Calculated properties

In the lab, unstrained CuGaO2 (R-3m) shows a band gap of 2.55 eV (powder, optical absorption). Calculations on delafossite copper gallium oxide [R-3m, no. 166] (+1% biaxial strain in the (10-10) plane) with r²SCAN yield a theoretical band gap of 1.18 eV.

With r²SCAN, we obtain for ScNb2Si2 [P4/mbm] a resistivity from phonons at 300 K (in the basal plane) of 58.15 μΩ cm, a resistivity from phonons at 300 K (along c) of 7.773 μΩ cm, an electron-phonon coupling constant λ of 0.171 and an electrons' mean free path at 300 K of 10.94 nm.

Calculations on copper iron selenide (CuFeSe2) [P-4m2, no. 115] (on the lattice of MnFeSe2) with r2SCAN+rVV10 yield a net moment of 0.95 μB per atom.

With HSE, we obtain for C3NTi3V [Amm2, no. 38] a density of states within about 0.2 eV of the Fermi level of 0.281 states/eV per atom.

Calculations on L12 CrPt3 [Pm-3m] (-1.5% biaxial strain in the (001) plane) with LAK yield a theoretical band gap of 0.00 eV.

Calculations on HfSe3Te3Zr2 [P3m1, no. 156] (at 3 GPa) with rVV10 yield a volume of 26.5 Å³ per atom.

With MACE-MPA-0 (machine-learned potential), we obtain for ordered Ge0.5Sn0.5S0.5Se0.5 [Cm, no. 8] (remark: without LO-TO splitting) a top optical phonon of 252 cm⁻¹.

With PET-OMat-S (machine-learned potential), we obtain for AsCuTe [P-3m1, no. 164] a lowest optical phonon at the zone centre (negative if imaginary) of 34.89 cm⁻¹.